{"formula": "krypton (Kr)", "sg": "Fm-3m, No. 225", "xc": "HSE06+D3", "electron band mass [m₀]": 0.52, "experiment": "Kr (solid, Fm-3m): electron mass 0.5 m_e (from Wannier series of methyl iodide impurity, impurity absorption spectra)"}
{"formula": "Zn4Pb6Se2TeS7", "sg": "Pm, No. 6", "xc": "DFT-PBEsol", "cell volume per atom [Å³/atom]": 25.0}
{"formula": "YZnSn", "sg": "P63/mmc", "xc": "DFT-HSE06", "calculated band gap Eg [eV]": 0.00}
{"formula": "C6H4BCl3N2Se", "sg": "C2/m, No. 12", "case": "external pressure of 1.5 GPa", "xc": "TASK", "calculated band gap Eg [eV]": 1.84}
{"formula": "wurtz-stannite CdCu2SiS4", "case": "+0.75% isotropic strain within the (010) plane", "xc": "SevenNet-l3i5 (machine-learned potential)", "E_strain [meV per atom]": 0.767, "average of the two in-plane principal stresses (tension taken as positive) [GPa]": 0.838}
{"formula": "PdPt2Fe3", "sg": "Imma, No. 74", "case": "magnetic ordering: ferromagnetic", "xc": "DFT-PBEsol", "formation energy from the elements [eV atom⁻¹]": -0.15}
{"formula": "GaTlSeTe", "sg": "R3m, No. 160", "xc": "HSE06+D3(BJ)", "formation energy from the elements [eV atom⁻¹]": -0.28}
{"formula": "AlGa3N4", "sg": "P3m1, No. 156", "case": "uniaxial strain ∥ [0001]: -1.6%", "xc": "DFT-PBEsol", "calculated band gap Eg [eV]": 2.40, "experiment": "AlGa3N4 (alloy, P63mc): band gap 3.95 eV (film, 106 nm, 300 K, spectroscopic ellipsometry)"}
{"formula": "Sn4Zn2Ba3", "sg": "C2/m, No. 12", "xc": "DFT-r2SCAN", "minimum first-shell coordination distance d_min of Sn [angstrom]": 2.640, "maximum distance from Sn to its first-shell neighbors [angstrom]": 2.920}
{"formula": "Ni5RuWTa", "sg": "Amm2, No. 38", "xc": "DFT-HSE06", "calculated band gap Eg [eV]": 0.00}
{"formula": "Ni3CoZr4Ge4", "sg": "I-42m, No. 121", "xc": "DFT-PBEsol", "density of electronic states g(E) within roughly 0.4 eV on either side of the Fermi level [states/eV per atom]": 0.688}
{"formula": "RhCo2Ni", "sg": "Pmm2", "case": "-0.75% biaxial strain in the (001) plane", "xc": "DFT-PBEsol", "maximum distance from Co to its first-shell neighbors [angstrom]": 2.629, "(001) out-of-plane strain [%]": 0.608}